{"compound": "β-MoSi2", "space_group": "P6222", "measured": "MoSi2 (I4/mmm): volume 13.42 Å³/atom (diffraction)", "method": "LDA", "average volume per atom [Å^3/atom]": 13.0}
{"compound": "tetragonal platinum monoxide", "measured": "volume 12.34 Å³/atom (diffraction)", "method": "r2SCAN+rVV10", "average volume per atom [Å^3/atom]": 12.7}
{"compound": "dizirconium carbide (Zr2C)", "space_group": "#164", "method": "r²SCAN", "average volume per atom [Å^3/atom]": 17.5}
{"compound": "TlAs4O6Br", "space_group": "P6/mmm", "method": "vdW-DF3-opt2", "average volume per atom [Å^3/atom]": 18.4}